| formula | space group | method | remark | heat of formation [eV per atom] | measured |
|---|---|---|---|---|---|
| tetragonal CoNiPt2 | I4/mmm, no. 139 | DFT (PBEsol) | - | -0.09 | - |
| trigonal HfZrN2 | P-3m1, no. 164 | DFT-LDA | doubtful: it includes the strain energy of another functional's geometry | -2.17 | - |
| orthorhombic InGa2P2As | Imm2, no. 44 | PET-OMat-S (machine-learned potential) | - | -0.32 | - |
| M'-YTaO4 | P2/c, no. 13 | DFT-LDA | - | -3.75 | formation enthalpy = -2067 kJ/mol (M' monoclinic, powder, 298 K, oxide melt solution calorimetry with literature oxide enthalpies) |
| BiSb3Se2Te4 | Cm | PET-OMAD-S+D3(BJ) (machine-learned potential) | - | -0.18 | - |
| monoclinic PbTaSi2C2Ge2 | P2, no. 3 | DFT (PBE) | - | 0.49 | - |
| Mo3CrN4 | P-6m2 | DFT (PBEsol) | - | -0.59 | - |
| monoclinic Ga3Te2S | C2/m, no. 12 | r²SCAN+D3(BJ) | - | -0.51 | - |
| rhombohedral MnTiSe3 | R3m, no. 160 | DFT-LDA | not the ground state; doubtful: it includes the strain energy of another functional's geometry | -0.74 | - |
| trigonal LaLuO3 | P3m1, no. 156 | DFT (PBE) | - | -3.48 | - |
| monoclinic Mo4S3TeSe4 | Pm, no. 6 | PET-OMat-S (machine-learned potential) | doubtful: it includes the strain energy of another functional's geometry | -0.69 | - |
| L12 PtFe3 | Pm-3m | DFT (PBE) | - | -0.07 | - |